First-principles data

CaFe3Ti4O12 (Im-3) by HSE06 → ΔH_f -2.71 eV atom⁻¹
TiGe₂Si₉N₁₆ (#6) by r2SCAN → bulk elastic modulus 233 GPa
Mg3Mn2Ti5N10 (P21/m) by r2SCAN → maximum local magnetic moment 3.45 Bohr magnetons, magnetization 0.00 T, magnitude of the spin polarisation of the Fermi-level density of states 0.00 %, magnetic energy difference ΔE = E_other − E_FM (lowest-energy other order) -17 meV per magnetic atom
Ta7Nb2Te (P21/c) by r2SCAN → magnetic moment 0.00 Bohr magnetons per atom
Pt₂GaSi₃ (#160) by r2SCAN → ΔH_f -0.52 eV atom⁻¹
orthorhombic barium fluoride by r2SCAN → crystal density 5.43 g/cm³, E_compound − E_competing phases 20 meV/atom, cohesive energy (E_coh) 5.43 eV atom⁻¹ [expt.: density 5.409 g/cm³ (orthorhombic); BaF2 (Fm-3m): cohesive energy 5.31 eV per atom (heats of formation)]
TiTa₂W₅Hg (#129) by r2SCAN → crystal density 16.67 g/cm³, E_compound − E_competing phases 10 meV/atom, cohesive energy (E_coh) 6.87 eV atom⁻¹, DOS(E_F) 0.36 per eV per atom
Ba₆Mo₅O₂₀(AsO₄) (#2) by r2SCAN → bulk elastic modulus 63 GPa
Mo₅N₆ (#193), (112̄4) surface plane by r2SCAN → vacuum work function 4.21 eV
Si₂OSeS₂ (#118) by the study of doping limits (r²SCAN, against HSE06's band edges) → p-type doping limit above the VBM -0.54 eV
β-bismuth fluoride by r2SCAN → magnetic moment 0.00 Bohr magnetons per atom
thallium gallium telluride (TlGaTe₂) (#5) by r2SCAN → volume 34.7 Å^3/atom [expt.: TlGaTe2 (I4/mcm): volume 30.48 Å³/atom (diffraction)]